Computed values

According to PBEsol, Cu2ZrTe3 [C2/m, No. 12] has a density of 6.938 g/cm³, an average distance from each atom to its closest neighbor of 2.610 angstrom, a lattice constant a of 20.16 angstrom, a unit-cell parameter b of 4.004 angstrom, a c-axis length of 7.205 angstrom and a β angle of the conventional unit cell of 98.31 degrees. At the PBEsol level, Zr2Fe8Si3Ge [Amm2, No. 38] shows a density of 7.508 g/cm³, an average distance from each atom to its closest neighbor of 2.354 angstrom, a lattice constant a of 3.687 angstrom, a unit-cell parameter b of 9.747 angstrom, a c-axis length of 9.676 angstrom and a Si–neighbour distance averaged over the 6 closest atoms of 2.309 angstrom. At the r2SCAN level, BaLa2Ru6Sb6 [Fmmm, No. 69] shows a density of 8.583 g/cm³, an average distance from each atom to its closest neighbor of 2.762 angstrom, a lattice constant a of 6.325 angstrom, a unit-cell parameter b of 11.29 angstrom, a c-axis length of 18.99 angstrom and a Ba–neighbour distance averaged over the 16 closest atoms of 3.575 angstrom. At the r2SCAN+D3(BJ) level, TiSn2TaSe8 [P2/m, No. 10] shows a density of 6.142 g/cm³, an average distance from each atom to its closest neighbor of 2.605 angstrom, a lattice constant a of 6.090 angstrom, a unit-cell parameter b of 3.664 angstrom, a c-axis length of 13.30 angstrom and a β angle of the conventional unit cell of 90.28 degrees. According to r2SCAN, In2BiSb3 [P-6m2, No. 187] has a density of 7.728 g/cm³, an average distance from each atom to its closest neighbor of 3.148 angstrom, a Bi–neighbour distance averaged over the 11 closest atoms of 3.431 angstrom and a Sb–neighbour distance averaged over the 11 closest atoms of 3.426 angstrom. According to r2SCAN, Sc8AsP3Sb4 [I4/mmm, No. 139] has a density of 4.694 g/cm³, an average distance from each atom to its closest neighbor of 2.806 angstrom, a lattice constant a of 7.973 angstrom, a c-axis length of 11.29 angstrom, an As–neighbour distance averaged over the 6 closest atoms of 2.853 angstrom and a P–neighbour distance averaged over the 6 closest atoms of 2.809 angstrom. According to HSE06, Ba8Au2P2TeSeS2 [Pm] has a density of 5.162 g/cm³, an average distance from each atom to its closest neighbor of 3.246 angstrom, a lattice constant a of 8.105 angstrom, a unit-cell parameter b of 4.688 angstrom, a c-axis length of 15.72 angstrom and a β angle of the conventional unit cell of 100.6 degrees. According to HSE06, MgZn3Cd2S2Se4 [Cm, No. 8] has a density of 4.699 g/cm³, an average distance from each atom to its closest neighbor of 2.459 angstrom, a lattice constant a of 21.40 angstrom, a unit-cell parameter b of 4.073 angstrom, a c-axis length of 6.691 angstrom and a β angle of the conventional unit cell of 90.11 degrees. At the PBEsol level, Fe8Co4Si3Ge [P-43m, No. 215] shows a density of 8.122 g/cm³, an average distance from each atom to its closest neighbor of 2.395 angstrom, a lattice constant a of 5.557 angstrom, a Ge–neighbour distance averaged over the 8 closest atoms of 2.430 angstrom and a Si–neighbour distance averaged over the 8 closest atoms of 2.399 angstrom. According to r2SCAN, LaY5AsP5 [P1, No. 1] has a density of 4.681 g/cm³, an average distance from each atom to its closest neighbor of 2.846 angstrom, a lattice constant a of 7.069 angstrom, a unit-cell parameter b of 7.070 angstrom, a c-axis length of 7.070 angstrom and an As–neighbour distance averaged over the 6 closest atoms of 2.917 angstrom. According to PBEsol, NaAgZnSnS4 [I-4] has a density of 3.964 g/cm³, an average distance from each atom to its closest neighbor of 2.414 angstrom, a lattice constant a of 5.433 angstrom, a c-axis length of 12.58 angstrom, an Ag–neighbour distance averaged over the 4 closest atoms of 2.528 angstrom and a Na–neighbour distance averaged over the 4 closest atoms of 2.661 angstrom. According to r2SCAN, orthorhombic TiNiSi [Pnma] has a density of 5.744 g/cm³, an average distance from each atom to its closest neighbor of 2.385 angstrom, a lattice constant a of 6.131 angstrom, a unit-cell parameter b of 3.644 angstrom, a c-axis length of 6.970 angstrom and a Ni–neighbour distance averaged over the 4 closest atoms of 2.315 angstrom. In experiments on it, a = 6.139 Å (powder, Guinier X-ray diffraction, on the paper's own axes). According to HSE06, RbCuH2 [Fd-3m, No. 227] has a density of 4.162 g/cm³, an average distance from each atom to its closest neighbor of 2.086 angstrom, a lattice constant a of 7.841 angstrom and a Rb–neighbour distance averaged over the 4 closest atoms of 3.251 angstrom. At the r2SCAN level, Y2Au2SiGe [Cm, No. 8] shows a density of 8.965 g/cm³, an average distance from each atom to its closest neighbor of 2.678 angstrom, a lattice constant a of 17.01 angstrom, a unit-cell parameter b of 4.339 angstrom, a c-axis length of 7.530 angstrom and a β angle of the conventional unit cell of 116.3 degrees. According to r2SCAN, Rb2WClI5 [I4mm, No. 107] has a density of 4.777 g/cm³, an average distance from each atom to its closest neighbor of 2.922 angstrom, a lattice constant a of 8.229 angstrom, a c-axis length of 10.52 angstrom and a nearest-neighbor distance averaged over I atoms of 2.756 angstrom. According to r2SCAN, Pd4Ag3AuZn2 [Amm2, No. 38] has a density of 11.57 g/cm³, an average distance from each atom to its closest neighbor of 2.689 angstrom, a lattice constant a of 4.152 angstrom, a unit-cell parameter b of 4.155 angstrom, a c-axis length of 17.93 angstrom and an Au–neighbour distance averaged over the 12 closest atoms of 2.886 angstrom.